First-principles data

PBE0 gives monoclinic In2Li2S3Se (C2) a calculated minimum vertical band gap of 3.703 eV.
DFT-PBEsol predicts that LaYO3 (R-3c) has a calculated minimum vertical band gap of 4.275 eV.
SCAN gives rhombohedral STeW (R3m) a calculated minimum vertical band gap of 1.727 eV.
DFT-r2SCAN predicts that In2GaP3 (Imm2) (on the lattice of In2GaAs3) has a calculated minimum vertical band gap of 0.821 eV.
When BaO6SrTi2 (alloy, Pm-3m) is measured, the smallest direct gap is 3.96 eV (film, optical transmittance). DFT-PBE predicts that cubic BaO6SrTi2 (Fm-3m) has a calculated minimum vertical band gap of 1.929 eV.
DFT-PBEsol predicts that rhombohedral Al6MoO12 (R-3) has a calculated minimum vertical band gap of 2.529 eV.
DFT-HSE06 predicts that trigonal Al4S2SeTe (P3m1) (under uniaxial strain of +3% in the [11-20] direction) has a calculated minimum vertical band gap of 1.728 eV.
Experimentally, unstrained CdO3Sn (Pnma) has a band gap of 3.0 eV (powder). DFT-PBEsol gives rhombohedral CdO3Sn (R32) ((11-20) plane strained biaxially by +1.6%) a calculated minimum vertical band gap of 0.481 eV.
SCAN predicts that trigonal Ba2CaHf3O9 (P-3m1) has a calculated minimum vertical band gap of 4.345 eV.
GW (G₀W₀@PBE) predicts that monoclinic Mo3S3Se3Te2W (Pm) has a calculated minimum vertical band gap of 1.067 eV.
DFT (LDA) predicts that trigonal GeInS7Sb3 (P3m1) has a calculated minimum vertical band gap of 0.468 eV.
GLLB-SC predicts that monoclinic AsB3O6 (C2) (under uniaxial strain of +3% in the [001] direction) has a calculated minimum vertical band gap of 7.230 eV.